Simulation summary

At the SevenNet-0 (machine-learned potential) level, Pb3Sn3Se2Te4 (C2/m) shows a volume of 32.4 Å³ per atom.
At the EAM (force field) level, cubic PtPdCu₂ (Fm3̄m) shows a volume of 12.9 Å³ per atom.
At the PET-OMAD-S (machine-learned potential) level, B2 CsI shows a volume of 45.6 Å³ per atom. As measured, CsI (Pm-3m) has a volume of 47.62 Å³/atom (diffraction).
According to DFT-r2SCAN, rhombohedral NaSc₂BiO₆ (R3) has a volume of 12.7 Å³ per atom.
According to PET-OMAD-S+D3(BJ) (machine-learned potential), orthorhombic GaAl₂P₂Sb (Imm2) has a volume of 22.2 Å³ per atom.
At the PET-OMAD-S (machine-learned potential) level, tetragonal KLiSe (P4/nmm) shows a volume of 23.8 Å³ per atom. In the lab, it shows a volume of 24.62 Å³/atom (diffraction).
At the DFT-PBEsol level, tetragonal La₂InGe (P4/mmm) shows a volume of 27.0 Å³ per atom.
At the DFT-PBEsol level, tetragonal NiLiZn₅ (P4/mmm) shows a volume of 14.0 Å³ per atom.
At the r²SCAN+SOC level, ZnLaPt2Al2 (P-3m1) shows a volume of 19.0 Å³ per atom.
According to DFT-r2SCAN, cubic Ba₂CrTeO₆ (Fm3̄m) has a volume of 13.6 Å³ per atom.
At the B3LYP level, NaLa2RbTe4 (P2/m) shows a volume of 40.5 Å³ per atom.
At the DFT-r2SCAN level, orthorhombic WNbSi (Pmmn) shows a volume of 15.7 Å³ per atom.